First-principles data

Crystal, Space group, Method, Result, measured
hafnium copper silicide (Hf3Cu4Si2), P-62m, PBEsol+SOC, electrical resistivity along the a axis at room temperature 60 micro-ohm cm; resistivity ρ_c at room temperature 59 micro-ohm cm, -
titanium phosphide (TiP2), Pnma, DFT (r2SCAN), electrical resistivity along the a axis at room temperature 42 micro-ohm cm; ρ (I ∥ b) at room temperature 36 micro-ohm cm; resistivity ρ_c at room temperature 86 micro-ohm cm, -
D022 TiAl3, I4/mmm, DFT (r2SCAN), electrical resistivity along the a axis at room temperature 9.3 micro-ohm cm; resistivity ρ_c at room temperature 10 micro-ohm cm, "TiAl3 (I4/mmm): resistivity 20 μΩ cm (film, approximate value)"
Eu-Tl compound EuTl2, P63/mmc, DFT-PBEsol, electrical resistivity along the a axis at room temperature 45 micro-ohm cm; ρ (I ∥ b) at room temperature 46 micro-ohm cm; resistivity ρ_c at room temperature 91 micro-ohm cm, -
titanium aluminum carbide (Ti2AlC), R3m, DFT (r2SCAN), electrical resistivity along the a axis at room temperature 9.9 micro-ohm cm; resistivity ρ_c at room temperature 90 micro-ohm cm, "Ti2AlC (MAX phase): resistivity 36 μΩ cm (300 K, residual resistivity ratio 4.9); Ti2AlC (P63/mmc): resistivity 40 μΩ cm (ceramic)"
nickel phosphide (Ni3P), Cmcm, DFT (r2SCAN), electrical resistivity along the a axis at room temperature 13 micro-ohm cm; ρ (I ∥ b) at room temperature 7.5 micro-ohm cm; resistivity ρ_c at room temperature 18 micro-ohm cm, Ni3P (I-4): resistivity 48.5 μΩ cm (293 K)
BaSrAl2Ge2, P-3m1, DFT (r2SCAN), electrical resistivity along the a axis at room temperature 93 micro-ohm cm; resistivity ρ_c at room temperature 260 micro-ohm cm, -
Ti4GeC3, P63/mmc, DFT (r2SCAN), electrical resistivity along the a axis at room temperature 19 micro-ohm cm; resistivity ρ_c at room temperature 24 micro-ohm cm, -
Sc-Pd-Pt compound ScPdPt2, P4/mmm, PBEsol+SOC, electrical resistivity along the a axis at room temperature 19 micro-ohm cm; resistivity ρ_c at room temperature 20 micro-ohm cm, -
yttrium nickel boride (YNi4B), P6/mmm, DFT (r2SCAN), electrical resistivity along the a axis at room temperature 30 micro-ohm cm; resistivity ρ_c at room temperature 10 micro-ohm cm, -
La-Pd-Au compound LaPdAu4, P-6m2, PBEsol+SOC, electrical resistivity along the a axis at room temperature 41 micro-ohm cm; resistivity ρ_c at room temperature 18 micro-ohm cm, -
Ba-Ir-Al compound BaIrAl2, Cmcm, DFT (r2SCAN), electrical resistivity along the a axis at room temperature 23 micro-ohm cm; ρ (I ∥ b) at room temperature 110 micro-ohm cm; resistivity ρ_c at room temperature 21 micro-ohm cm, -
Zr2PdCu3In2, P-4m2, DFT (r2SCAN), electrical resistivity along the a axis at room temperature 19 micro-ohm cm; resistivity ρ_c at room temperature 19 micro-ohm cm, -
Sr-Pd-In compound SrPdIn2, Cmcm, DFT (r2SCAN), electrical resistivity along the a axis at room temperature 23 micro-ohm cm; ρ (I ∥ b) at room temperature 28 micro-ohm cm; resistivity ρ_c at room temperature 16 micro-ohm cm, -
calcium palladium phosphide (Ca4Pd5P5), Cmcm, DFT-PBEsol, electrical resistivity along the a axis at room temperature 30 micro-ohm cm; ρ (I ∥ b) at room temperature 60 micro-ohm cm; resistivity ρ_c at room temperature 77 micro-ohm cm, -
La-Au-In compound LaAuIn, P-62m, PBEsol+SOC, electrical resistivity along the a axis at room temperature 73 micro-ohm cm; resistivity ρ_c at room temperature 30 micro-ohm cm, -
TiP-type ZrAs, P63/mmc, DFT (r2SCAN), electrical resistivity along the a axis at room temperature 32 micro-ohm cm; resistivity ρ_c at room temperature 53 micro-ohm cm, "resistivity 393 μΩ cm (powder, 300 K, four-lead)"
titanium palladium germanide (TiPd5Ge), P4/mmm, DFT (r2SCAN), electrical resistivity along the a axis at room temperature 24 micro-ohm cm; resistivity ρ_c at room temperature 24 micro-ohm cm, -
Th-Tc compound ThTc2, P63/mmc, PBEsol+SOC, electrical resistivity along the a axis at room temperature 47 micro-ohm cm; resistivity ρ_c at room temperature 180 micro-ohm cm, -
Nb-Au compound Nb3Au2, I4/mmm, PBEsol+SOC, electrical resistivity along the a axis at room temperature 24 micro-ohm cm; resistivity ρ_c at room temperature 40 micro-ohm cm, -
Ta-W compound TaW3, Immm, PBEsol+SOC, electrical resistivity along the a axis at room temperature 4.3 micro-ohm cm; ρ (I ∥ b) at room temperature 4.4 micro-ohm cm; resistivity ρ_c at room temperature 4.8 micro-ohm cm, -
niobium nickel silicide (Nb4NiSi), P4/mcc, DFT (r2SCAN), electrical resistivity along the a axis at room temperature 130 micro-ohm cm; resistivity ρ_c at room temperature 58 micro-ohm cm, -
Zr-Rh compound Zr3Rh, Cmcm, DFT (r2SCAN), electrical resistivity along the a axis at room temperature 59 micro-ohm cm; ρ (I ∥ b) at room temperature 120 micro-ohm cm; resistivity ρ_c at room temperature 93 micro-ohm cm, Zr3Rh (amorphous): resistivity 220 μΩ cm
magnesium nickel boride (MgNi3B2), P6422, DFT (r2SCAN), electrical resistivity along the a axis at room temperature 43 micro-ohm cm; resistivity ρ_c at room temperature 22 micro-ohm cm, -